{"compound": "calcium platinum gallium oxide (Ca₂PtGaO₆)", "space_group": "R3̄", "method": "rSCAN", "near-Fermi-level density of states (DOS, window half-width ≈ 0.2 eV) [states/eV per atom]": 0.518}
{"compound": "lithium indium sulfide (LiInS₂)", "space_group": "P3m1", "measured": "LiInS2 (Pna21): volume 22.43 Å³/atom (diffraction)", "method": "PET-MAD-S 1.6 (machine-learned potential)", "mean atomic volume [Å³/atom]": 20}
{"compound": "cesium potassium silver oxide (CsK₂AgO₂)", "space_group": "I4/mmm", "method": "DFT-PBEsol", "lowest q = 0 optical phonon frequency ν_opt (minus sign if imaginary) [cm^-1]": 58.00, "mean κ_lat (T = 300 K) [W/(m·K)]": 1.109, "κph(300 K) perpendicular to the c axis [W/(m·K)]": 1.054, "lattice thermal conductivity parallel to c (300 K) [W/(m·K)]": 1.217, "directionally averaged lattice thermal conductivity at 300 K without isotope scattering [W/(m·K)]": 1.112, "one-third of the trace of the high-frequency dielectric tensor": 3.743}
{"compound": "TiPtAl", "space_group": "P63/mmc", "method": "rev-vdW-DF2", "near-Fermi-level density of states (DOS, window half-width ≈ 0.2 eV) [states/eV per atom]": 0.697}
{"compound": "Ba₃Bi₂ intermetallic", "space_group": "P3̄m1", "method": "DFT-HSE06", "computed Eg (direct) [eV]": 0.797}
{"compound": "Ta2W3Ge", "space_group": "R-3m", "method": "MACE-MPA-0 (machine-learned potential)", "C44 [GPa]": 78.01, "ν_VRH": 0.344, "polycrystalline P-wave velocity [km/s]": 4.750, "vt (polycrystal) [km/s]": 2.314, "Debye temperature ΘD from the average sound velocity [K]": 302.1}
{"compound": "In2GaAl3N6", "space_group": "P31m", "method": "evGW0@PBEsol", "computed Eg [eV]": 2.7}
{"compound": "CsLiZnTe2", "space_group": "I-4m2", "method": "DFT-r2SCAN", "static k value": 10}
{"compound": "magnesium beryllium mercury telluride (MgBeHg₂Te₄)", "space_group": "I4̄2m", "method": "DFT-r2SCAN", "density [g/cm3]": 6.258, "average nearest-neighbor distance ⟨dNN⟩ [Å]": 2.605, "length of lattice vector a [Å]": 6.352, "lattice parameter c [Å]": 12.43, "average Te-site bond length (first coordination sphere) [Å]": 2.471}
{"compound": "scandium palladium arsenide (ScPdAs)", "space_group": "F4̄3m", "method": "DFT-r2SCAN", "bulk modulus B0 [GPa]": 118}
{"compound": "CaLa₂SiO₆", "space_group": "R3̄", "method": "SCAN0", "computed Eg (direct) [eV]": 7.514}
{"compound": "Zn₂PCl₂", "space_group": "C2/m", "system": "lattice parameters set to Hg₂PCl₂ values", "method": "DFT-r2SCAN", "lowest q = 0 optical phonon frequency ν_opt (minus sign if imaginary) [cm^-1]": -59.20, "one-third of the trace of the high-frequency dielectric tensor": 5.127, "direction-averaged n(0)": 2.264}
{"compound": "strontium magnesium silicide (SrMgSi)", "space_group": "F4̄3m", "method": "WC", "computed Eg [eV]": 0.9}
{"compound": "zirconium nitride (Zr₂N)", "space_group": "P4₂/mnm", "method": "DFT-HSE06", "near-Fermi-level density of states (DOS, window half-width ≈ 0.2 eV) [states/eV per atom]": 0.326}
{"compound": "Gd3Rb2TlS6", "space_group": "C2/m", "method": "DFT-HSE06", "formation enthalpy [eV atom⁻¹]": -1.9}
{"compound": "Ca2AgIn", "space_group": "P4/mmm", "method": "DFT-r2SCAN", "remark": "doubtful", "average vF [10⁵ m/s]": 5.052}
{"compound": "strontium gallium germanide (Sr₂GaGe)", "space_group": "Amm2", "system": "lattice parameters set to Ca₂GaGe values", "method": "SCAN", "near-Fermi-level density of states (DOS, window half-width ≈ 0.2 eV) [states/eV per atom]": 0.370, "average vF [10⁵ m/s]": 3.285}
{"compound": "ordered AlSb₀.₄As₀.₆", "space_group": "Cm", "method": "DFT-PBEsol", "me* [m0]": 0.33}
{"compound": "LiLa₂C₃O₉F", "space_group": "P6̄m2", "method": "DFT-r2SCAN", "remark": "doubtful", "harmonic average of the effective mass of holes over crystal directions [m0]": 1.955}
{"compound": "L10 ZnPt", "space_group": "P4/mmm", "method": "MACE-MPA-0 (machine-learned potential)", "lowest q = 0 optical phonon frequency ν_opt (minus sign if imaginary) [cm^-1]": 136.3}
{"compound": "ordered MgZn₀.₅Cd₀.₅PtO₄", "space_group": "Imm2", "system": "-0.5% uniaxial deformation along [010]", "method": "DFT-r2SCAN", "E_strain [meV atom⁻¹]": 0.200, "applied uniaxial stress (σ > 0 for tension) [GPa]": -1.103}
{"compound": "In3AlTe6", "space_group": "Cm", "method": "HSE06+D3(BJ)", "formation enthalpy [eV atom⁻¹]": -0.3}
{"compound": "Pb₄CdSTe₄", "space_group": "R3̄m", "system": "under 4 GPa", "method": "CAM-B3LYP", "computed Eg (direct) [eV]": 3.161}
{"compound": "Cs₂RbPF₆", "space_group": "Fm3̄m", "method": "HSE12s+SOC", "remark": "without LO-TO splitting", "ω_max(Γ) [cm^-1]": 491}